Crystal & Space group & Theory & Result & experiment \\
\hline
manganese iridium sulfide (Mn$_2$IrS$_4$) & No. 91 & r²SCAN & first moment of the normalized manganese partial phonon density of states 176 cm⁻¹; first moment of the normalized iridium partial phonon density of states 143 cm⁻¹; first moment of the normalized sulfur partial phonon density of states 276 cm⁻¹ & - \\
quadruple perovskite Cu$_3$NaO$_{12}$Ru$_4$ & - & r²SCAN & average phonon frequency 360 cm⁻¹; Debye temp. (from avg. phonon frequency) 691 K; largest phonon band gap 63 cm⁻¹; E$_{ZPE}$ 67.0 meV per atom; specific heat at constant volume at 298 K 0.471 J/g·K & Debye temperature 529 K (polycrystal, calorimetric, T³ term of the heat capacity) \\
Bi2CoRuO8 & Cmmm & r²SCAN+U & first moment of the normalized bismuth partial phonon density of states 141 cm⁻¹; first moment of the normalized cobalt partial phonon density of states 204 cm⁻¹; first moment of the normalized ruthenium partial phonon density of states 246 cm⁻¹; first moment of the normalized oxygen partial phonon density of states 397 cm⁻¹ & - \\
silver indium tin selenide (AgInSnSe$_4$) & No. 74 & r²SCAN+rVV10 & first moment of the normalized silver partial phonon density of states 83 cm⁻¹; first moment of the normalized indium partial phonon density of states 111 cm⁻¹; first moment of the normalized tin partial phonon density of states 123 cm⁻¹; first moment of the normalized selenium partial phonon density of states 146 cm⁻¹ & - \\
silver magnesium fluoride (Ag$_2$Mg$_3$F$_8$) & No. 12 & r²SCAN & first moment of the normalized silver partial phonon density of states 84 cm⁻¹; first moment of the normalized magnesium partial phonon density of states 347 cm⁻¹; first moment of the normalized fluorine partial phonon density of states 290 cm⁻¹ & - \\
lithium gadolinium antimonide (Li$_3$GdSb$_2$) & No. 164 & r²SCAN & first moment of the normalized lithium partial phonon density of states 300 cm⁻¹; first moment of the normalized gadolinium partial phonon density of states 90 cm⁻¹; first moment of the normalized antimony partial phonon density of states 104 cm⁻¹ & - \\
samarium copper sulfide (SmCuS$_2$) & No. 14 & r²SCAN & first moment of the normalized samarium partial phonon density of states 108 cm⁻¹; first moment of the normalized copper partial phonon density of states 114 cm⁻¹; first moment of the normalized sulfur partial phonon density of states 244 cm⁻¹ & - \\
vanadium molybdenum sulfide (V$_4$MoS$_8$) & No. 194 & r²SCAN & first moment of the normalized vanadium partial phonon density of states 277 cm⁻¹; first moment of the normalized molybdenum partial phonon density of states 171 cm⁻¹; first moment of the normalized sulfur partial phonon density of states 296 cm⁻¹ & - \\